compound  symmetry  case  method  result  experiment
Hf$_{2}$ZrNbO$_{8}$  Amm2, No. 38  -  MACE-MPA-0 (machine-learned potential)  minimum optical phonon frequency ω$_{min}$ at the Γ point (imaginary modes negative) 64.76 cm⁻¹  -
Ti$_{3}$C$_{2}$Si  P6$_{3}$/mmc, No. 194  -  r2SCAN  cell length a 3.071 angstrom; unit cell dimension c 17.69 angstrom; calculated density 4.499 g/cm3; mean NN distance 2.208 angstrom  a = 3.065, c = 17.67 Å (powder, XRD), density = 4.52 g/cm³ (theoretical (X-ray) density)
In$_{4}$Al$_{4}$As$_{7}$Sb  Pm, No. 6  -  PBE  cell length a 8.504 angstrom; cell parameter along the b axis 4.256 angstrom; unit cell dimension c 12.01 angstrom; calculated density 4.637 g/cm3; mean NN distance 2.547 angstrom; angle between the a and c axes of the conventional cell 90.02 deg  -
orthorhombic silicon(IV) selenide  -  (001) biaxial strain, ε = +1.5%  rev-vdW-DF2  mean atomic volume 28 Å^3/atom  unstrained SiSe2 (Ibam): volume = 28.25 Å³/atom (diffraction)
TiSi (titanium monosilicide)  Cmmm, No. 65  uniaxial strain ε = -1% along [100]  LDA  minimum optical phonon frequency ω$_{min}$ at the Γ point (imaginary modes negative) 128.9 cm⁻¹  -
CsV2P2  I4/mmm  -  PET-OMat-S (machine-learned potential)  mean atomic volume 24 Å^3/atom  -
MnGe$_{4}$Se$_{2}$Te$_{3}$  I4mm, No. 107  uniaxial strain ε = +2% along [001]  PBE  average transverse strain -0.158 %  -
TiMoRu$_{2}$  P4/mmm, No. 123  -  PBE  DOS within ~0.2 eV of E$_{F}$ 0.777 states/eV per atom; average electron speed at the Fermi level 4.240 10⁵ m/s; modulus of rigidity (Hill average) 103.6 GPa; isotropic Young's modulus in the Voigt–Reuss–Hill (VRH) scheme 272.5 GPa; stiffness matrix element C11 414.2 GPa; stiffness matrix element C12 133.6 GPa  -